Computed values

* elemental ruthenium in Fm-3m: r2SCAN meta-GGA density of states within about 0.4 eV of the Fermi energy 1.045 states/eV per atom, arithmetic mean of the Voigt and Reuss shear moduli 197.3 GPa, modulus of elasticity (Hill average) 494.2 GPa, single-crystal elastic constant C11 501.2 GPa, single-crystal elastic constant C12 248.8 GPa, single-crystal elastic constant C44 266.1 GPa; vs experiment: Ru (P63/mmc): shear modulus 191.1 GPa (single crystal, Hill average of measured single-crystal constants); Ru (hcp, P63/mmc): Young's modulus 432 GPa
* Nb$_4$TaN$_5$ in P-6m2, S substitutional on N ($\mathrm{S_{N}}$) (site 1 of 3), 1 in every 20 substituted: DFT (PBE) density of states within about 0.4 eV of the Fermi energy 0.116 states/eV per atom